ordered AlAs₀.₇₅Sb₀.₂₅ in Cm, monoclinic
functional: DFT (PBEsol)
formation energy from the elements: -0.32 eV atom⁻¹

Sn₂GePb in Pmm2, orthorhombic
functional: DFT (PBE)
formation energy from the elements: 0.12 eV atom⁻¹

Ti₃Co₃Ge₂Si in P6̄2m, hexagonal
functional: MACE-MPA-0 (machine-learned potential)
formation energy from the elements: -0.68 eV atom⁻¹

ordered In₀.₈₇₅Ga₀.₁₂₅As in Pmm2, orthorhombic
functional: DFT (PBEsol)
formation energy from the elements: -0.20 eV atom⁻¹

GeSb₂Se₂Te₂ in R3̄m, rhombohedral
functional: MACE-MPA-0 (machine-learned potential)
formation energy from the elements: -0.01 eV atom⁻¹

ordered SnTe₀.₅S₀.₅ in P4/mmm, tetragonal
functional: r2SCAN meta-GGA
formation energy from the elements: -0.24 eV atom⁻¹

PtAs₂ in Pnnm, orthorhombic
functional: DFT (PBE)
formation energy from the elements: -0.46 eV atom⁻¹
measured: PtAs2 (Pa-3): formation enthalpy = -175.7 kJ/mol (powder, 298 K, torsion effusion decomposition pressures)

ordered Hf₀.₂Zr₀.₈N in R3̄m, rhombohedral
functional: PET-MAD-S 1.6 (machine-learned potential)
formation energy from the elements: -1.97 eV atom⁻¹

Cu₄NH in P4̄3m, cubic
functional: DFT (PBEsol)
formation energy from the elements: 0.33 eV atom⁻¹

Mo₂PtAg in Pmm2, orthorhombic
functional: DFT (PBE)
formation energy from the elements: 0.12 eV atom⁻¹

BaCaSn₂O₆ in I4̄2m, tetragonal
functional: DFT (PBEsol)
formation energy from the elements: -2.29 eV atom⁻¹

NaNiF₃ in Pnma, orthorhombic
functional: PBE+U
formation energy from the elements: -2.63 eV atom⁻¹

InGa₂P₂As in Imm2, orthorhombic
functional: PET-MAD-S 1.6 (machine-learned potential)
formation energy from the elements: -0.43 eV atom⁻¹

Ga₂InAsSb₂ in P3m1, trigonal
functional: DFT (PBEsol)
formation energy from the elements: -0.11 eV atom⁻¹

La5ScO9 in P3m1
functional: MACE-MPA-0+D3(BJ) (machine-learned potential)
formation energy from the elements: -3.63 eV atom⁻¹

Mo3Mn2FeB in Fd-3m
functional: DFT (PBE)
formation energy from the elements: -0.05 eV atom⁻¹